Computed values

Task: estimate the PBE0@PBE result for the (110) surface of cubic BAs in F-43m (13.5 Å film).
Answer: IP 5.79 eV

Q: What does r²SCAN give for a 2D sheet of ordered SnS1.5Se0.5?
A: The IP is 6.54 eV.

Q: What does GGA-PBE give for the (100) surface of tetragonal ordered AgI0.5Br0.5 in P4/nmm, No. 129 (4.3 Å film)?
A: The IP is 5.67 eV.

Q: What does LDA give for the (11-20) surface of trigonal gold gallium telluride (AuGaTe2) in P3m1, No. 156 (6.6 Å film)?
A: The IP is 5.29 eV.

Q: What does GGA-PBE give for a (001) film of LiI (about 15 Å thick)?
A: The IP is 5.96 eV.

Q: What does LAK give for a film, in (11-20) orientation, of RbSrCO3F (about 8 Å thick, with S for the outermost O)?
A: The IP is 5.57 eV.

Task: estimate the LDA result for the (11-20) surface of rhombohedral Ga2AsBi in R3m, No. 160 (10.5 Å film).
Answer: IP 4.55 eV

Q: What does vdW-DF2 give for the (010) surface of monoclinic tantalum vanadium oxide (TaVO5) in P21/m, No. 11 (9.3 Å film)?
A: The IP is 6.56 eV.

Task: estimate the GGA-PBEsol result for the (11-20) surface of rhombohedral ordered PbS0.5Se0.5 in R-3m, No. 166 (8.5 Å film).
Answer: IP 4.66 eV

Q: What does HSE06@PBE give for the (11-20) surface of trigonal ordered Cd0.5Zn0.5S in P3m1, No. 156 (8.0 Å film)?
A: The IP is 6.88 eV.

Q: What does revPBE+D3(BJ) give for the (11-20) surface of rhombohedral ordered Mg0.2Cd0.2Zn0.6S in R3m, No. 160 (3.9 Å film)?
A: The IP is 6.07 eV.

Task: estimate the GGA-PBE result for the (11-20) surface of rhombohedral ordered InP0.2As0.8 in R3m, No. 160 (8.7 Å film).
Answer: IP 4.97 eV

Q: What does revPBE give for the (010) surface of monoclinic Ti2SiTe6 in C2/m, No. 12 (7.3 Å film)?
A: The IP is 4.95 eV.

Task: estimate the LDA result for the (100) surface of tetragonal Li2CaSiO4 in I-42m, No. 121 (12.6 Å film) (remark: doubtful: the cell may not be fully relaxed).
Answer: IP 7.04 eV

Q: What does HSE06+D3(BJ) give for the (110) surface of cubic KBH4 in F-43m, No. 216 (11.9 Å film)?
A: The IP is 7.39 eV.

Task: estimate the GGA-PBE result for a 2D sheet of ordered GeS0.5Se0.5.
Answer: IP 4.83 eV

Q: What does GGA-PBE give for the (10-10) surface of hexagonal ordered Ge0.75Si0.25 in P63mc, No. 186 (13.9 Å film, hydrogen-capped)?
A: The IP is 4.38 eV.

Task: estimate the HSE result for the (001) surface of rutile-type CaBr2 (8.8 Å film).
Answer: IP 7.38 eV

Task: estimate the rev-vdW-DF2 result for a 2D sheet of monoclinic In3Se2S in Cm, No. 8 (2 layers) (remark: doubtful).
Answer: IP 6.05 eV

Task: estimate the LDA result for a 2D sheet of monoclinic ordered PtS0.25Se1.75 in Pm, No. 6 (2 layers) (remark: doubtful).
Answer: IP 5.43 eV

Q: What does rSCAN give for the (001) surface of alpha-PbO2-type SnO2 in Pbcn (10.5 Å film)?
A: The IP is 7.61 eV.
Measurements on SnO2 (P42/mnm) find an ionisation energy of 7.9 eV (valence band maximum relative to vacuum).

Task: estimate the LDA result for the (010) surface of orthorhombic CsPbBr3 (4.5 Å film).
Answer: IP 6.30 eV
Experimentally, CsPbBr3 (orthorhombic perovskite, Pnma) has an ionisation energy of 5.61 eV (film, UPS).

Task: estimate the GGA-PBEsol result for a 2D sheet of Hf2SnS3Se3.
Answer: IP 5.91 eV

Task: estimate the GGA-PBEsol result for the (10-10) surface of wurtzite GaAs in P63mc, No. 186 (6.9 Å film).
Answer: IP 5.00 eV
In experiments on GaAs (F-43m), the ionisation energy is 5.56 eV.